DFT results

Q: What does DFT-r2SCAN give for CuHfP<sub>2</sub> [No. 129]?
A: The volume is 14.8 Å³ per atom.

Task: estimate the DFT (LDA) result for PtIr2Cu3 [P-6m2].
Answer: volume 12.9 Å³ per atom

Q: What does DFT-r2SCAN give for Hg<sub>2</sub>SiTe<sub>4</sub> [No. 121]?
A: The volume is 34.7 Å³ per atom.

Task: estimate the MS1 result for Mn<sub>3</sub>AgAs [No. 115].
Answer: volume 20.6 Å³ per atom

Task: estimate the DFT-r2SCAN result for BaMnGa2Ge [P4/mmm] (+2.4% biaxial strain in the (100) plane).
Answer: volume 21.7 Å³ per atom

Task: estimate the DFT-HSE06 result for YInGaAlN<sub>4</sub> [No. 6].
Answer: volume 13.5 Å³ per atom

Task: estimate the r2SCAN+rVV10 result for RhCu2Al [P4mm].
Answer: volume 12.4 Å³ per atom

Q: What does BLYP give for monoclinic LiIBr2 [No. 12]?
A: The volume is 35.4 Å³ per atom.

Q: What does DFT-HSE06 give for PdAuZn [Cm] (-1.5% biaxial strain in the (001) plane)?
A: The volume is 15.2 Å³ per atom.

Task: estimate the mBEEF result for CuPtSb [F-43m].
Answer: volume 18.3 Å³ per atom

Q: What does PET-OMat-S+D3(BJ) (machine-learned potential) give for La2Se2S [R-3m]?
A: The volume is 30.6 Å³ per atom.

Task: estimate the DFT-PBEsol result for B<sub>3</sub>P<sub>2</sub>Sb [No. 115].
Answer: volume 13.5 Å³ per atom

As measured, SiO2 (C2/c) has a volume of 12.67 Å³/atom (298 K, diffraction).
Q: What does DFT (LDA) give for moganite (SiO2) [C2/c]?
A: The volume is 12.1 Å³ per atom.

Q: What does PET-OMat-S (machine-learned potential) give for MgBeSn2P2As2 [P1] (+1% biaxial strain in the (001) plane)?
A: The volume is 24.3 Å³ per atom.

Q: What does DFT-PBEsol give for AuAlS2 [C2/c] (+0.75% biaxial strain in the (001) plane)?
A: The volume is 18.7 Å³ per atom.

Task: estimate the M06-SX result for CaZrN<sub>2</sub> [No. 166] (pressurized to 8 GPa).
Answer: volume 12.8 Å³ per atom

Q: What does DFT-r2SCAN give for FeNi<sub>3</sub>Al<sub>4</sub> [No. 123] ((100)-plane biaxial strain: +1.2%)?
A: The volume is 11.8 Å³ per atom.

Task: estimate the PET-MAD-S 1.6 (machine-learned potential) result for In<sub>2</sub>Ga<sub>2</sub>Sb<sub>3</sub>As [No. 5].
Answer: volume 30.1 Å³ per atom

Q: What does DFT-PBEsol give for SbTeSe<sub>4</sub> [No. 10]?
A: The volume is 25.3 Å³ per atom.

In experiments on SrMgF4 (P21), the volume is 13.20 Å³/atom (150 K, diffraction).
Task: estimate the HISS result for SrMgF4 [I41/a].
Answer: volume 14.2 Å³ per atom

Q: What does DFT-r2SCAN give for VWPt2 [Cmmm]?
A: The volume is 14.7 Å³ per atom.

Task: estimate the DFT-PBEsol result for Au<sub>2</sub>SnSSe<sub>2</sub> [No. 36].
Answer: volume 28.8 Å³ per atom

Q: What does DFT-r2SCAN give for MgHg4Te5 [R3m]?
A: The volume is 35.2 Å³ per atom.

Q: What does DFT-r2SCAN give for V<sub>3</sub>SnO<sub>8</sub> [No. 71]?
A: The volume is 10.4 Å³ per atom.

Task: estimate the PET-MAD-S 1.6 (machine-learned potential) result for Sc<sub>2</sub>ZrN<sub>2</sub> [No. 166].
Answer: volume 14.4 Å³ per atom

Q: What does SevenNet-l3i5 (machine-learned potential) give for titanium arsenide (TiAs) [No. 194] (uniaxial [11-20] strain of +4.5%)?
A: The volume is 17.7 Å³ per atom.

Task: estimate the MACE-MPA-0 (machine-learned potential) result for In3Te2 [C2/m].
Answer: volume 32.0 Å³ per atom

Q: What does DFT (LDA) give for ordered MgS<sub>0.5</sub>Se<sub>0.5</sub> [No. 166]?
A: The volume is 18.2 Å³ per atom.

Task: estimate the DFT-r2SCAN result for MgAs<sub>2</sub> [No. 98].
Answer: volume 24.1 Å³ per atom

Q: What does DFT-r2SCAN give for ZrTiCu<sub>2</sub>Si<sub>4</sub> [No. 99]?
A: The volume is 14.5 Å³ per atom.

Task: estimate the OFR2 result for Al<sub>3</sub>B<sub>2</sub>P<sub>3</sub>As<sub>2</sub> [No. 160] ((0001)-plane biaxial strain: +1.5%).
Answer: volume 18.2 Å³ per atom

Measurements on unstrained AgGaTe2 (I-42d) find a volume of 29.51 Å³/atom (diffraction).
Task: estimate the DFT-HSE06 result for silver gallium telluride (AgGaTe<sub>2</sub>) [No. 122] (uniaxial [110] strain of -0.75%).
Answer: volume 30.8 Å³ per atom